hybrid DFT (HSE06) predicts that monoclinic ZrZnGa (C2/m) (fixed ZrAuGa cell) has an electronic density of states near the Fermi level (within about 0.2 eV) of 0.284 states/eV per atom. hybrid DFT (HSE06) gives monoclinic CaMnS2O8 (C2/m) a total magnetic moment per atom of 0.42 μB/atom. SevenNet-l3i5 (machine-learned potential) gives tetragonal Au4Co3 (I4/mmm) a bulk elastic modulus of 180 GPa. HSE06+D3(BJ) gives rhombohedral AsSeCl (R3m) a theoretical smallest direct gap of 1.748 eV. v2-sregTM predicts that Y2AlInCl8 (P-1) has a mh* (harmonic average over directions) of 1.567 m0. DD-r2SCANH predicts that ZnP2 (I4122) has a theoretical Eg of 1.63 eV. As measured, ZnP2 (P41212) has a band gap of 2.22 eV (4.2 K, indirect absorption edge). PBE0+SOC gives RbBaF3 (R3c) a theoretical smallest direct gap of 8.226 eV, a polycrystalline shear modulus in the Voigt-Reuss-Hill approximation of 12.01 GPa, a VRH Young's modulus of 31.86 GPa, a C11 of 53.30 GPa, a C12 of 29.01 GPa and a C13 of 22.99 GPa. DFT-PBEsol predicts that Sr4HfPbO8 (P2/m) (+2.25% shear strain between [001] and [010]) (remark: without LO-TO splitting) has a top zone-centre optical mode of 617 cm^-1. DFT (r2SCAN) predicts that NaIH6 (R-3m) (remark: without LO-TO splitting) has a top zone-centre optical mode of 1609 cm^-1. rVV10 predicts that tetragonal Sr2Fe2OSe2F2 (I4/mmm) has an electronic density of states near the Fermi level (within about 0.2 eV) of 0.458 states/eV per atom, a degree of spin polarisation around EF of -17.53 % and a maximum atom-resolved spin moment of 3.275 μ_B. DFT (r2SCAN) predicts that hexagonal YTlSe2 (P63/mmc) ((0001) plane strained biaxially by -2%) has a cell length a of 4.076 angstrom, a lattice constant c of 15.77 angstrom, a calculated density of 6.603 g cm⁻³, a mean nearest-neighbor separation of 2.970 angstrom, a minimum distance from Y to its nearest neighbors of 2.858 angstrom and a longest center-to-vertex distance in the Y coordination polyhedron of 2.858 angstrom. In the lab, unstrained YTlSe2 (monoclinic) shows a density of 6.34 g/cm³ (X-ray). HSE06+D3 gives monoclinic Hg2Br3I (Cm) (1 GPa) a longest center-to-vertex distance in the Hg coordination polyhedron of 2.641 angstrom and a volume strain εV of -11.18 %.